DFT results

monoclinic ZrMoCl4 (P2/m, monoclinic)
functional: LDA
V/N: 18.8 A^3/atom

cubic perovskite SrTiO3
functional: PBE
V/N: 12.3 A^3/atom
experimental value: volume 11.91 Å³/atom (diffraction)